Calculated properties

We ran HSE06 hybrid DFT on BaAgZnIn in R3m and found that its volume is 29 Å³ per atom.

When CdMg3ZnS2Te3 in Cm is calculated with DFT-LDA, the volume is 27 Å³ per atom.

When Ag2FeVS4 in Amm2 is calculated with HSE06 hybrid DFT (remark: not the ground state), the volume is 22 Å³ per atom.

When Ti3MoCo2 in Fmm2 is calculated with r2SCAN meta-GGA, the volume is 14 Å³ per atom.

We ran optB86b-vdW on HfSc2B6 in P6/mmm and found that its volume is 10 Å³ per atom.

When Mo2ReSSe5 in Cm (-1.6% biaxial strain in the (001) plane) is calculated with HSE06+D3(BJ), the volume is 18 Å³ per atom.

When W3MoS4O4 in Pm (-3% uniaxial strain along [100]) is calculated with BEEF-vdW, the volume is 16 Å³ per atom.

We ran PET-OMAD-S (machine-learned potential) on BaZnO2 in R-3m (at 3 GPa) and found that its volume is 21 Å³ per atom. As measured, BaZnO2 (P3121) at ambient pressure has a volume of 16.84 Å³/atom (diffraction).

We ran r2SCAN meta-GGA on HfV3S6 in R-3 and found that its volume is 19 Å³ per atom.

We ran DFT (PBEsol) on Na2CaMgAs2 in P-4m2 and found that its volume is 26 Å³ per atom.

When Na4Ag2PSb in Amm2 is calculated with DFT (PBEsol), the volume is 23 Å³ per atom.

We ran DFT-LDA on HfS2 in R-3m (+0.5% uniaxial strain along [0001]) and found that its volume is 21 Å³ per atom.